Calculations on cubic Rh₇Zn (Fm3̄m) with HSE12s yield an incompressibility of 269 GPa.
Calculations on tetragonal Fe₃Ir (P4/mmm) (+3.6% biaxial strain in (001), no Poisson relaxation) with PBEsol+DMFT yield a largest paramagnetic-state d-shell local moment at long times of 2.447 μ_B and a max. d-shell μ_inst of 2.714 μ_B.
With LDA, we obtain for orthorhombic CoNiInSb (Pmma) ((100)-plane biaxial strain: +3%) a magnetization M of 0.16 μ_B/atom.
With optB88-vdW, we obtain for orthorhombic Ca₃GeO (Imma) (+2% uniaxial deformation along [100], cell otherwise fixed) (remark: doubtful: the gap is so narrow that the bands may be crossed or inverted) a calculated band gap of 0.07 eV. Experimentally, Ca3GeO (Imma) has an optical gap of 0.8 eV (from a Tauc plot for a direct gap, at room temperature, by diffuse reflectance, on a pressed powder).
Calculations on tetragonal TiNb₂Sn (P4₂/mmc) with r2SCAN yield a density of states within about 0.2 eV of the Fermi energy of 1.472 states/eV per atom.
Calculations on tetragonal ZrRhAl₅ (P4/mmm) (-2.4% biaxial strain in (100), no Poisson relaxation) with r2SCAN yield an average nearest-neighbour interatomic distance of 2.562 Å, a shortest Al–X distance (X in the first shell) of 2.444 Å and a distance from aluminum to the furthest atom in its first coordination sphere of 2.916 Å.
With PET-MAD-S 1.6 (machine-learned potential), we obtain for Sc2Au4Cd3 (P-3m1) (remark: without LO-TO splitting) a top zone-centre optical mode of 185 1/cm.
With PBEsol, we obtain for cubic TiCo (Pm3̄m) (uniaxially strained by -3.6% along [111]) a density of states within about 0.2 eV of the Fermi energy of 1.198 states/eV per atom, an avg. Fermi velocity vF of 3.201 10⁵ m/s, a degree of spin polarisation around EF of 5.33 %, an E_MCA (positive: easy axis, negative: easy plane) of 0.001 meV atom⁻¹, a magnetocrystalline anisotropy energy density (positive for an easy axis) of 0.019 MJ/m³ and an orbital magnetic moment of the most magnetic element of 0.024 μ_B.
With GW (G0W0@r2SCAN), we obtain for tetragonal Pb₄CdS₃Se₂ (I4/mmm) a calculated min. direct gap of 1.036 eV.
Calculations on rhombohedral LaTlSeTe (R3m) with r2SCAN yield an electron band mass of 1.13 m_0.
Calculations on orthorhombic BaAl₂B₂O₇ (Cmcm) with HSEsol yield a calculated min. direct gap of 6.998 eV. Experimentally, BaAl2B2O7 (R32) has an optical gap of 6.19 eV.
With HSE06, we obtain for tetragonal TaV₇ (I4/mmm) (under +1.5% shear between [001] and [100]) a calculated band gap of 0.00 eV.
With LDA, we obtain for orthorhombic Ba₂Ca₂ZnCu (Amm2) (remark: doubtful: it includes the strain energy of another functional's geometry) a ΔEf of -0.08 eV per atom.
Calculations on rhombohedral Sr₈AuN₄ (R3̄m) with PBEsol yield a ΔEf of -0.65 eV per atom.
With MACE-MPA-0 (machine-learned potential), we obtain for trigonal PdRuF₆ (P312) a Hill-averaged shear modulus GH of 19.34 GPa, a VRH-averaged elastic modulus E of 50.32 GPa, an elastic stiffness c11 of 66.00 GPa, an elastic stiffness c12 of 30.63 GPa, an elastic stiffness c13 of 28.47 GPa and an elastic stiffness c33 of 72.79 GPa.
Calculations on Pd5Ag4 (I4/mmm) with PET-OMat-S (machine-learned potential) yield a Hill-averaged shear modulus GH of 42.01 GPa, a VRH-averaged elastic modulus E of 113.6 GPa, an elastic stiffness c11 of 198.9 GPa, an elastic stiffness c12 of 74.70 GPa, an elastic stiffness c13 of 112.5 GPa and an elastic stiffness c33 of 158.0 GPa.
Calculations on tetragonal WPd₄ (I4/m) with r2SCAN (remark: doubtful: the average over energy may be far from the value at the Fermi level itself, and can even change the other way) yield a density of states within about 0.2 eV of the Fermi energy of 0.704 states/eV per atom.
With r2SCAN, we obtain for trigonal BaZn₂As₂ (P3̄m1) (+2% biaxial strain in (0001), no Poisson relaxation) a photon energy at which the absorption coefficient reaches 10 μm⁻¹ of 1.704 eV, a R(589 nm) of 41.19 %, an optical constant n at 589 nm of 4.061, an absorption index k at 589 nm of 1.417, an optical constant n at 193 nm of 1.141 and an absorption index k at 193 nm of 2.275.
Calculations on Tl2CdSiS4 (I-42m) with PBEsol (remark: without LO-TO splitting) yield a top zone-centre optical mode of 485 1/cm.
Calculations on trigonal Nb₃S₄Se₂ (P3m1) with rev-vdW-DF2 yield a density of states within about 0.2 eV of the Fermi energy of 0.934 states/eV per atom.
Calculations on Ga2AlN2Sb (P3m1) with PBEsol yield a V/N of 15.8 A^3/atom.
Calculations on trigonal Sn₃SSe₃Te₂ (P3m1) (ordering with P3m1 symmetry, 25% of pairs unlike) with r2SCAN+D3(BJ) yield an a of 3.885 Å, a cell length c of 19.10 Å, a ρ_calc of 5.855 g/cm^3 and an average nearest-neighbour interatomic distance of 2.751 Å.
With LDA, we obtain for monoclinic C₁₆H₁₀CdN₄S₄ (C2) a calculated min. direct gap of 2.563 eV.
With r2SCAN+rVV10, we obtain for WSn3S4Se4 (Pm) a density of states within about 0.4 eV of the Fermi energy of 0.206 states/eV per atom.